Simulation summary

At the DFT (r2SCAN) level, TaNbSi2P2 in No. 99 shows a cell volume per atom of 15 A^3/atom. At the PET-MAD-S 1.6 (machine-learned potential) level, Bi2PbSnO6 in No. 148 shows a min. optical phonon freq. at Γ (imag. as negative) of 49.07 cm^-1. According to MACE-MPA-0 (machine-learned potential), MgScRuCu in No. 216 has a B_0 of 113 GPa. According to optB86b-vdW, BaLaTeS in No. 12 has a DOS near E_F (about ±0.4 eV) of 0.529 states/eV per atom. According to PET-OMAD-S+D3(BJ) (machine-learned potential), Mg2Zn3S5 in No. 44 has an enthalpy of formation of -1.1 eV/atom. According to HSE06+D3(BJ), HfZr3S3Se5 in P3m1 has an effective mass of electrons of 0.50 mₑ. According to SCAN+rVV10, CaCu2P2 in No. 164 has a DOS near E_F (about ±0.2 eV) of 0.620 states/eV per atom. According to PET-OMat-S (machine-learned potential), TaW5 in No. 65 has an enthalpy of formation of -0.1 eV/atom. At the hybrid DFT (HSE06) level, alpha-Sn in No. 227 shows a DOS near E_F (about ±0.4 eV) of 0.040 states/eV per atom. At the DFT (r2SCAN) level, Mg2Zn2Se3S in No. 7 shows an enthalpy of formation of -1.2 eV/atom. According to DFT (r2SCAN), CsCu4P3 in No. 166 has a min. optical phonon freq. at Γ (imag. as negative) of 51.25 cm^-1. According to DFT (r2SCAN), LaLuP2 in R-3m has an enthalpy of formation of -1.8 eV/atom. According to SevenNet-l3i5 (machine-learned potential), Li2YRhO4 in No. 10 (keeping the Li2ScRhO4 lattice) has a min. optical phonon freq. at Γ (imag. as negative) of 103.6 cm^-1. At the DFT (r2SCAN) level, MgCO3 in No. 150 (+1% uniaxial strain parallel to [0001]) shows a cell volume per atom of 9 A^3/atom. When unstrained MgCO3 (R-3c) is measured, the volume is 9.32 Å³/atom (diffraction). At the PET-OMat-S (machine-learned potential) level, NbNiCo4 in No. 216 shows an arithmetic mean of the Voigt and Reuss shear moduli of 75.45 GPa, an E_Hill of 199.3 GPa, a stiffness matrix element C11 of 275.0 GPa, a stiffness matrix element C12 of 140.4 GPa, a stiffness matrix element C44 of 81.45 GPa and a VRH Poisson's ratio of 0.321. According to DFT (r2SCAN), AgNi2VS4 in No. 111 (+1.2% uniaxial strain parallel to [110]) has a cell length a of 5.345 angstrom, a c of 5.807 angstrom, a mass per unit volume of 4.050 g cm⁻³, a nearest-neighbor distance averaged over all atoms of 2.254 angstrom, a minimum distance from Ni to its nearest neighbors of 2.224 angstrom and a first-shell Ni bond distance (max.) of 2.226 angstrom. At the r2SCAN+SOC level, InGa2N2As in No. 156 (+3.6% (10-10) biaxial strain, out-of-plane dimension fixed) shows a DOS near E_F (about ±0.2 eV) of 0.101 states/eV per atom. At the DFT (r2SCAN) level, AgGaSe2 in No. 31 shows a mass per unit volume of 5.517 g cm⁻³, a nearest-neighbor distance averaged over all atoms of 2.422 angstrom, a cell length a of 4.090 angstrom, a unit-cell edge length b of 8.391 angstrom, a c of 5.886 angstrom and a shortest interatomic distance involving Ag of 2.607 angstrom. As measured, AgGaSe2 (tetragonal, I-42d) has a density of 5.741 g/cm³ (single crystal). According to hybrid DFT (HSE06), TiAuAl in F-43m has a theoretical VBM–CBM gap of 1.1 eV. According to PET-OMat-S (machine-learned potential), TiNiPd2 in P4/mmm (at 6 GPa) has a min. optical phonon freq. at Γ (imag. as negative) of 134.3 cm^-1. According to HISS, SrCdOTe in No. 186 has a cell volume per atom of 26 A^3/atom. According to MS1, ScV3O4Cl4 in No. 42 (remark: doubtful: it includes the strain energy of another functional's geometry) has an enthalpy of formation of -2.4 eV/atom. At the DFT-PBEsol level, ZnMgO2 in No. 59 shows an average high-frequency dielectric constant of 4.101 and a directionally averaged long-wavelength refractive index of 2.025. At the DFT (r2SCAN) level, NiCu4Al5 in No. 123 shows a DOS near E_F (about ±0.2 eV) of 0.209 states/eV per atom.